Simulation summary

HSE06 predicts that orthorhombic neodymium oxychloride (NdOCl) [Cmme, no. 67] has a computed band gap of 4.70 eV. In experiments on NdOCl (P4/nmm), the band gap is 4.57 eV (nanostructure).